Simulation summary

| compound | space group | system | theory | remark | result | experiment |
|---|---|---|---|---|---|---|
| monoclinic W2Mo3 | #12 | (100) facet, slab thickness = 6.4 Å | PBE | - | N(E) within ~0.2 eV of EF 1.004 states/eV per atom | - |
| orthorhombic PbSnSTe | #59 | - | r2SCAN | doubtful: the gap is so narrow that the bands may be crossed or inverted | calculated energy band gap 0.04 eV | - |
| MgCdZnO3 | Imm2 | Sb substituting for Cd, 1 in 5 | PBE | - | calculated widest gap in the density of states around EF 1.089 eV; calculated energy gap between occupied and unoccupied states 0.000 eV | - |
| TaWMo2Se8 | P3m1 | - | PBE | - | N(E) within ~0.4 eV of EF 0.200 states/eV per atom | - |
| corundum-type gallium(III) oxide | - | (0001) facet, slab thickness = 6.7 Å | HSE06@PBE | - | calculated smallest direct gap 4.938 eV | bulk Ga2O3 (corundum, R-3c): smallest direct gap = 5.32 eV |
| cubic WMn2Sn | #225 | (110) facet, slab thickness = 6.5 Å | r2SCAN | doubtful | electron work function 4.57 eV | - |
| trigonal ScAgSn | #157 | neutral Vac_Sc center, 27-atom supercell, elemental reference states | r2SCAN+D3(BJ)-ATM | doubtful: it includes the strain energy of another functional's geometry | E_f 2.81 eV | - |
| trigonal GaVC2 | #156 | Ge_Ga center (4-fold site), 1-in-8 replacement | PW91 | - | N(E) within ~0.4 eV of EF 0.380 states/eV per atom | - |
| tetragonal LiGaS2 (lithium gallium sulfide) | #122 | (110) facet, slab thickness = 10.0 Å | MS2 | - | E_vac − E_CBM 3.39 eV | - |
| tetragonal HfPtBi | #107 | (110) facet, slab thickness = 7.2 Å | r2SCAN | - | electron work function 3.88 eV | - |
| low cristobalite (silicon dioxide) | - | (001) facet, slab thickness = 5.2 Å | HSE06@PBE | - | E_vac − E_CBM 3.69 eV | SiO2 (phase not stated): electron affinity = 0.9 eV |
| orthorhombic CsRbO2 | #44 | (100) facet, slab thickness = 4.2 Å | PBE | - | ionization potential 1.93 eV | - |
| Hf2PtNiSn2 | R3m | - | PW91 | - | orientationally averaged effective hole mass (harmonic average) 0.555 m_0 | - |
| HfTi6N7 | P-1 | neutral Ti vacancy (site 2 of 3), 28-atom cell | PBE | - | avg. 1NN radial relaxation around the defect (+ outward, − inward) 0.075 angstrom; greatest distance moved by any host atom 0.138 angstrom | - |
| orthorhombic Ti2HfCN2 | #44 | Mo_Ti center (site 1 of 2), 1-in-10 replacement | optB88-vdW | doubtful: it includes the strain energy of another functional's geometry | substitution energy E_sub 2.52 eV | - |
| orthorhombic Sn2SiGe | #44 | - | PBE | - | unit cell dimension a 4.331 angstrom; b lattice parameter 14.19 angstrom; cell length c 7.490 angstrom; theoretical density 4.878 g/cm3; mean NN distance 2.541 angstrom; shortest distance between non-H atoms 2.453 angstrom | - |
| rhombohedral Ga5P3As2 | #160 | - | PBE | - | calculated energy band gap 0.85 eV | GaAs0.4P0.6 (alloy, F-43m): band gap = 2.1 eV (300 K) |
| trigonal Sc2CS | #156 | - | PBE | - | unit cell dimension a 3.801 angstrom; cell length c 6.394 angstrom; theoretical density 2.781 g/cm3; mean NN distance 2.210 angstrom; shortest nearest-neighbor distance 2.051 angstrom | - |
| monoclinic Ge2SeTe | #8 | Bi_Te center, biaxial ε∥ = -1% in (010) ∥ {11-20}_hex of the parent lattice, 25% Bi-doped | PBEsol | - | unit cell dimension a 7.115 angstrom; b lattice parameter 4.045 angstrom; cell length c 6.908 angstrom; mean dopant–neighbour distance over the 6 closest atoms 2.914 angstrom; change in cell volume per atom -0.278 % | - |
| rutile ruthenium(IV) oxide | - | (100) facet, slab thickness = 4.5 Å | PBEsol | - | mean NN distance 1.881 angstrom; distance between the top and bottom atomic planes of the slab 3.950 angstrom; shortest nearest-neighbor distance 1.878 angstrom | - |
| tetragonal PtPdSi | #119 | neutral Pt_Si center, supercell size: 24 atoms | PBEsol | - | N(E) within ~0.4 eV of EF 0.416 states/eV per atom | - |
| Hf3AlN | Cmcm | (110) surface, 6.3 Å film | RPBE | doubtful: it includes the strain energy of another functional's geometry | surface energy σ 2.13 J m-2 | - |
| VC (vanadium monocarbide) | - | (001) film, ca. 8 Å thick, outermost vanadium exchanged for tungsten | PBE | - | electron work function 4.40 eV | - |
| KScBr4 | Cmmm | - | HSE06 | - | calculated energy band gap 3.78 eV | - |